Computed values

compound & symmetry & case & functional & remark & result & expt. \\
\hline
Cd5SSeTe3 & R3m & - & DFT (r2SCAN) & - & calculated energy gap 0.6 eV & - \\
K2AgSbO4 & I-4 & -2% biaxial strain in the (001) plane & DFT (r2SCAN) & - & strain energy 2.879 meV atom⁻¹; mean in-plane stress σ_∥ (positive = tensile) -1.118 GPa & - \\
Ta3Nb2Au & P4/mmm & - & DFT-PBEsol & - & average volume per atom 17 Å³/atom & - \\
Zn4S3Te & R3m & -4.5% uniaxial strain along [0001] & hybrid DFT (HSE06) & without LO-TO splitting & highest Γ-point phonon frequency 350 1/cm & - \\
K2AgAuTe2 & P-6m2 & - & N12 & - & elastic modulus C33 24.90 GPa; elastic modulus C44 9.35 GPa; ν (Hill average) 0.273; longitudinal acoustic velocity (polycrystalline average) 2.860 km/s; transverse sound velocity v_t of the polycrystalline aggregate 1.599 km/s; Debye temperature (elastic) 167.3 K & - \\
K2Pb2S3 & C2/m & - & hybrid DFT (HSE06) & - & frequency of the lowest Γ-point optical mode (negative values denote imaginary frequencies) -32.31 1/cm & - \\
BaSrCrTaO6 & F-43m & - & PBEsol+DMFT & not the ground state & largest screened d-shell local moment in the paramagnetic phase 2.901 μ_B; largest instantaneous d-shell magnetic moment 3.049 μ_B & - \\
NaAgO2 & C2/c & - & hybrid DFT (HSE06) & - & calculated minimum vertical band gap 3.317 eV & - \\
BeZnSTe & R3m & uniaxial strain ∥ [0001]: -0.8% & mBEEF & - & average volume per atom 21 Å³/atom & - \\
MoW2N6 & C222 & - & r²SCAN+D3(BJ) & - & average volume per atom 21 Å³/atom & - \\
YHfInAl & P4mm & - & DFT (LDA) & doubtful & mean Fermi velocity ⟨v_F⟩ 3.215 10⁵ m/s & - \\
BaAlSnH & P3m1 & - & DFT-PBEsol & without LO-TO splitting & highest Γ-point phonon frequency 1263 1/cm & - \\
NiGaO3 & P63/mmc & +1% biaxial strain in the (11-20) plane, other dimensions held & HSEsol & - & magnetization M 0.2 μ_B/atom & - \\
Li2O & Pnma & - & PET-MAD-S 1.6 (machine-learned potential) & - & average volume per atom 8 Å³/atom & Li2O (Fm-3m): volume = 8.26 Å³/atom (diffraction) \\
Rh2In2Sn & P-3m1 & - & DFT-PBEsol & - & average volume per atom 19 Å³/atom & - \\
KTl2NbSe4 & I-42m & - & PET-MAD-S 1.6 (machine-learned potential) & - & formation energy per atom -0.9 eV per atom & - \\
LuAgSSe & R-3m & - & HISS & - & calculated minimum vertical band gap 2.840 eV & - \\
Mg3Cd4S5Se2 & R3m & on the lattice of Mg3Zn4S5Se2 & DFT (r2SCAN) & - & mean distance to the closest neighbouring atom 2.391 angstrom; average Cd-site bond length (4 nearest neighbors) 2.437 angstrom & - \\
KLi2Sb & Fm-3m & - & DFT (LDA) & - & directionally averaged hole effective mass (harmonic mean) 0.225 m_e & - \\
K3RbBeP2 & R3m & - & DFT-PBEsol & without LO-TO splitting & highest Γ-point phonon frequency 854 1/cm & - \\
CsK2P & Fm-3m & - & PBEsol+D3(BJ)-ATM & - & total (electronic + ionic) dielectric constant 19 & - \\
Ag2MgGeSeTe3 & Cm & - & DFT-PBEsol & doubtful: the gap is so narrow that the bands may be crossed or inverted & calculated energy gap 0.1 eV & - \\
ordered Cs0.5K0.5H & R3m & in the RbKH2 lattice & DFT-PBEsol & - & calculated energy gap 2.5 eV & - \\
KTlS & P3m1 & - & PBEsol+D3(BJ) & - & elastic modulus C13 18.99 GPa; elastic modulus C33 35.33 GPa; elastic modulus C44 14.55 GPa; ν (Hill average) 0.308; longitudinal acoustic velocity (polycrystalline average) 2.704 km/s; transverse sound velocity v_t of the polycrystalline aggregate 1.423 km/s & - \\
BeCd4Se3Te2 & Imm2 & in the BeZn4Se3Te2 lattice & DD-r²SCANH & - & calculated energy gap 2.3 eV & - \\
MgHfIrIn & F-43m & - & DFT-PBEsol & - & maximum zone-centre vibrational frequency of the computational cell 302.6 1/cm & - \\
Sc2IrNi3 & R-3m & - & SOGGA11 & - & calculated energy gap 0.0 eV & - \\
Ga2S2Te & I4_1md & - & hybrid DFT (HSE06) & - & calculated minimum vertical band gap 3.204 eV & - \\
AgAsCO & P21/m & - & HSE06+D3(BJ) & - & calculated minimum vertical band gap 2.366 eV & - \\
zircon-type HfSiO4 & - & uniaxial strain ∥ [001]: +1% & B3PW91 & - & calculated minimum vertical band gap 7.856 eV; strain energy 1.255 meV atom⁻¹; axial stress under uniaxial loading (tensile positive) 3.964 GPa & - \\
GaAl5P5As & Cm & - & DFT-PBEsol & - & formation energy per atom -0.5 eV per atom & - \\
LaNbS4 & C2/c & - & PBEsol+DMFT & - & largest screened d-shell local moment in the paramagnetic phase 0.000 μ_B; largest instantaneous d-shell magnetic moment 1.630 μ_B & - \\